AlH4K (Cmcm, No. 63); r2SCAN; formation energy -0.23 eV atom⁻¹; vs experiment: AlH4K (Pnma): formation enthalpy -183.7 kJ/mol (single crystal, 298 K)
CuTe (P4/nmm, No. 129); r2SCAN+rVV10; formation energy -0.07 eV atom⁻¹; vs experiment: CuTe (Pmmn): formation enthalpy -23.19 kJ/mol (powder, 298 K, high-speed emf)
As2CaO6 (P-31m, No. 162); r2SCAN; ε∞ 3.35; lowest Γ-point optical vibrational wavenumber 193 cm^-1; highest optical phonon frequency for q → 0 including the nonanalytic term 786 cm^-1; mean wavenumber of the polar vibrational modes 285 cm^-1
C10H8 (P21/c); r2SCAN+rVV10; largest principal effective mass of holes 16.02 m_e; separation ΔE between the top valence band and the next lower band at the hole band edge 0.00 eV; minimum CB to CB+1 separation ΔE_min around the CBM 0.09 eV; smallest energy separation to the next band among states near the valence band maximum 0.00 eV; magnitude of the exchange splitting of the conduction band edge 0.00 eV; depth of the highest opposite-spin valence state below the valence band maximum 0.00 eV
ε-O5PV (Cc, No. 9); r2SCAN; highest piezoelectric coupling k² for thickness-longitudinal vibration 19.2 %; maximum longitudinal piezoelectric strain coefficient 20.4 pC/N; piezoelectric coefficient e33 along the direction of its maximum 1.10 C/m²; maximum e31,f 0.83 C/m²; piezoelectric voltage coefficient g33 along the direction of its maximum 195.7 mV m/N; max. harvester FoM e31,f²/ε 6.7 GPa
LiNaTe2Zn (I-4m2, No. 119); r2SCAN+rVV10 (remark: without LO-TO splitting); highest phonon wavenumber at q = 0 (without LO–TO splitting) 354 cm^-1
AgLi3MoO5 (Cc, No. 9); r2SCAN+rVV10; formation energy -1.91 eV atom⁻¹
AuGaZr (F-43m, No. 216); r2SCAN (remark: without LO-TO splitting); highest phonon wavenumber at q = 0 (without LO–TO splitting) 195 cm^-1
GaO3Sc (P6_3/mmc, No. 194); r2SCAN; static dielectric constant κ 22.9
Ag3Pd5Th6 (R3, No. 146); r2SCAN; density ρ 11.24 g cm⁻³; E_coh 5.15 eV atom⁻¹; DOS(EF) 0.732 per eV per atom
BiISr (P4/nmm, No. 129); r2SCAN+rVV10; formation energy -1.37 eV atom⁻¹
Be2CoNi (Fm-3m, No. 225); r2SCAN; electrical resistivity due to phonon scattering at room temperature in the direction of highest conductivity, calculated with r²SCAN 3.40 uOhm cm; ratio of the largest to the smallest principal resistivity calculated with r2SCAN 1; phonon contribution to the resistivity at 77 K (Ziman formula, r2SCAN meta-GGA) 0.25 uOhm cm; phonon-limited temperature coefficient of resistivity α (300 K) 0.45 % per K; Drude relaxation time at room temperature (r2SCAN) 39.2 fs; unscreened plasma frequency ωp from the r²SCAN functional 6.06 eV